1. GeSn2 in P-3m1, at 3 GPa: DFT (PBE) volume 30.2 Å³ per atom
2. L12 Al3Ta: DFT (PBE) (remark: without LO-TO splitting) ω_max(Γ) 327 1/cm
3. Co2P in Pnma, +1.2% biaxial strain in the (100) plane: PET-OMat-S (machine-learned potential) volume 10.8 Å³ per atom [observed: unstrained Co2P (Pnma): volume 10.92 Å³/atom (diffraction)]
4. lead scandium zirconium oxide PbSc2ZrO6 in R32, no. 155, at 4 GPa: DFT (PBEsol) theoretical direct gap E_g,dir 2.261 eV
5. ordered Hf0.25Zr0.5Ti0.25O2 in Pmm2, no. 25: DFT (PBE) volume 11.2 Å³ per atom
6. double perovskite TaLa2LiO6, +2% (001) biaxial strain: DFT (PBE) theoretical bandgap 3.83 eV
7. ordered In0.25Ga0.375Al0.375N in Pm, no. 6, -1% (100) biaxial strain: PET-OMAD-S (machine-learned potential) ΔE vs. the undeformed cell 2.211 meV atom⁻¹, average in-plane stress (tensile positive) -2.942 GPa
8. Sn2Ge3Si3 in Pm: SevenNet-0 (machine-learned potential) lowest ω_opt(Γ) (< 0 if imaginary) 48.34 1/cm
9. barium lutetium vanadium oxide Ba3LuV4O12 in R-3m, no. 166: DFT (r2SCAN) theoretical band gap on the k-point mesh, which may exceed the true gap (0 if below 0.1 eV) 0.17 eV
10. ordered MgS0.25Se0.25Te0.5 in P3m1, no. 156: DFT (r2SCAN) theoretical bandgap 2.32 eV
11. tetragonal ZrOS in P4/nmm, -3% uniaxial strain along [110]: DFT (LDA) volume 13.1 Å³ per atom [observed: unstrained ZrOS (P213): volume 15.40 Å³/atom (diffraction)]
12. ZnB2I8 in P-3m1, no. 164: PBE+D3(BJ) theoretical direct gap E_g,dir 0.456 eV
13. HfZrTiGeO8 in I-4, +2% biaxial strain in the (001) plane: DFT (PBE) ΔE vs. the undeformed cell 11.19 meV atom⁻¹, average in-plane stress (tensile positive) 8.382 GPa
14. HfTiCO in R3m, no. 160: SevenNet-l3i5 (machine-learned potential) Hill shear modulus 80.06 GPa, Young's modulus E in the Hill approximation 209.3 GPa, elastic stiffness c11 317.5 GPa, elastic stiffness c12 138.7 GPa, elastic stiffness c13 115.7 GPa, elastic stiffness c33 265.4 GPa
15. Pd5CuP2As2 in Fmm2, no. 42, +2.4% (010) biaxial strain: DFT (PBEsol) N(E) within ~0.2 eV of E_F 0.645 states/eV per atom, ΔE vs. the undeformed cell 6.486 meV atom⁻¹, average in-plane stress (tensile positive) 1.527 GPa
16. cadmium zinc selenide CdZn2Se3 in P3m1, no. 156: Stillinger-Weber (force field) bulk elastic modulus 62 GPa
17. strontium iron molybdenum oxide Sr5Fe2MoO10 in I4/mmm, no. 139: DFT (r2SCAN) maximum local spin moment 3.950 Bohr magnetons
18. WZrSe2Te2 in P2/m, no. 10: r²SCAN+SOC theoretical bandgap 0.00 eV
19. In2GaAlS6 in P-6m2: DFT (PBEsol) theoretical direct gap E_g,dir 0.373 eV
20. ordered Sn0.5Ge0.25Si0.25 in Cm, no. 8, [100] axis strained uniaxially by -0.8%: DFT (PBE) volume 28.6 Å³ per atom
21. rock-salt CsCl in Fm-3m, no. 225, at 3 GPa: DFT (r2SCAN) volume 37.2 Å³ per atom [observed: CsCl (Fm-3m) at ambient pressure: volume 43.24 Å³/atom (diffraction)]
22. nickel silicide NiSi in Pmmn, no. 59, uniaxially strained by -4.5% along [001], zero transverse strain: DFT (r2SCAN) lowest ω_opt(Γ) (< 0 if imaginary) 197.1 1/cm
23. Pt-Co compound PtCo in C2/m, no. 12: DFT (PBEsol) N(E) within ~0.2 eV of E_F 0.987 states/eV per atom, mean Fermi velocity ⟨v_F⟩ 3.185 10⁵ m/s, spin polarisation in the vicinity of the Fermi level -64.82 %, maximum local spin moment 1.954 Bohr magnetons [observed: PtCo (CuAuI type, P4/mmm): ordered moment 1.6 μB (for Co, atomically ordered)]
24. YTaP2Cl2 in P-6m2: rev-vdW-DF2 ΔE_f -0.42 eV/atom